When Ta3VO10 [Pm] (at 8 GPa) is calculated with HSE, the calculated direct gap Eg,dir is 2.546 eV. We ran GGA-PBE on altaite (lead monotelluride) (+1.5% uniaxial strain along [111], other dimensions held) and found that its strain energy Es is 1.385 meV per atom and its tension-positive uniaxial stress is 0.841 GPa. We ran PET-OMat-S+D3(BJ) (machine-learned potential) on zirconium chloride [P2/c, #13] and found that its V/N is 27.7 A^3/atom. As measured, ZrCl4 (P2/c) has a volume of 27.82 Å³/atom (diffraction). When InP [I4/mcm] is calculated with GGA-PBEsol, the theoretical density is 6.024 g/cm^3, the average nearest-neighbour interatomic distance is 2.717 Å, the unit-cell parameter a is 6.894 Å, the lattice parameter c is 6.764 Å and the average distance from the P site to its 2 nearest neighbors is 2.623 Å. In experiments on InP (cubic -43m, F-43m), the density is 4787 kg/m³. When cubic mercury difluoride is calculated with revPBE+D3, the V/N is 14.3 A^3/atom. Measurements on it find a volume of 14.17 Å³/atom (diffraction). We ran GGA-PBEsol on gamma titanium monoaluminide and found that its V/N is 15.8 A^3/atom. We ran EAM (force field) on Pd1 Pt2 [P-3m1, #164] and found that its V/N is 14.9 A^3/atom. When Ge1 Ir1 Pt1 Si1 [Pm, #6] (-1% biaxial strain in the (010) plane) is calculated with GGA-PBE, the maximum distance from Ge to its first-shell neighbors is 2.939 Å and the (010) out-of-plane strain is 0.999 %. When gallium mononitride (+1.5% uniaxial strain along [11-20], other dimensions held) is calculated with r²SCAN, the one-third of the trace of the high-frequency dielectric tensor is 5.491 and the static refractive index n(0) averaged over directions is 2.343. Experiment gives unstrained GaN (wurtzite, P63mc) an electronic permittivity of 5.35 (high-frequency) and a refractive index of 2.5 (298 K, near band gap energy). We ran HSE06@PBE on polar orthorhombic zirconium(IV) oxide (+1% biaxial strain in the (001) plane, other dimensions held) and found that its calculated direct gap Eg,dir is 6.073 eV. Experimentally, unstrained ZrO2 (monoclinic, P21/c) has a smallest direct gap of 5.3 eV (electron energy loss spectroscopy). When GeSi5 [I-4m2] is calculated with HSE06@PBE, the calculated direct gap Eg,dir is 1.149 eV. When bismuth sulphide [R-3m, #166] (+1.5% biaxial strain in the (0001) plane, other dimensions held) is calculated with r²SCAN+D4, the strain energy Es is 4.083 meV per atom and the average in-plane stress (σxx + σyy)/2 (tensile > 0) is 1.722 GPa. We ran r²SCAN on Se4 Sn1 Zr1 [I-4, #82] (+1% biaxial strain in the (001) plane) and found that its calculated bandgap energy is 1.25 eV. When Co1 Mo1 Si1 [Amm2, #38] (+0.5% uniaxial strain along [001]) is calculated with GGA-PBEsol, the maximum distance from Mo to its first-shell neighbors is 2.915 Å and the avg. transverse strain εT is -0.126 %. When Ge2 La1 Ni2 [I4/mmm, #139] (+0.5% uniaxial strain along [001]) is calculated with PET-OMat-S (machine-learned potential), the V/N is 17.5 A^3/atom. When B1 In1 P2 [P-4m2, #115] is calculated with GGA-PBE (remark: without LO-TO splitting), the maximum zone-center phonon frequency (no LO-TO splitting) is 628 cm-1. We ran PET-MAD-S 1.6 (machine-learned potential) on Al1 N6 Sc3 Y2 [C2/m, #12] and found that its bulk modulus is 178 GPa. We ran HSEsol on Ba1 Bi1 Fe1 O6 Pb1 [F-43m, #216] (spins ferromagnetic) and found that its calculated bandgap energy is 0.00 eV. When C4 Nb3 Ta1 [R-3m, #166] is calculated with GGA-PBEsol, the V/N is 11.0 A^3/atom. We ran PET-OMat-S (machine-learned potential) on Nb1 Si8 Ti1 V2 [Pmm2, #25] and found that its V/N is 13.9 A^3/atom. We ran PBE+U on Co3 Gd2 Sn5 [Ibam, #72] and found that its unit-cell parameter a is 10.43 Å, its cell parameter along the b axis is 12.66 Å and its lattice parameter c is 6.264 Å. We ran r²SCAN on Hf1 O6 Sr2 Ti1 [Amm2, #38] (+0.75% biaxial strain in the (001) plane) and found that its maximum distance from O to its first-shell neighbors is 2.083 Å and its (001) out-of-plane strain is -0.527 %. We ran LDA on Cs2 F6 Ni1 Tl1 [Fm-3m, #225] and found that its formation energy from the elements is -2.36 eV per atom. We ran HSE on Ba1 Ca1 H4 [Pmn2_1, #31] (on the lattice of SrCaH4) and found that its calculated bandgap energy is 2.83 eV.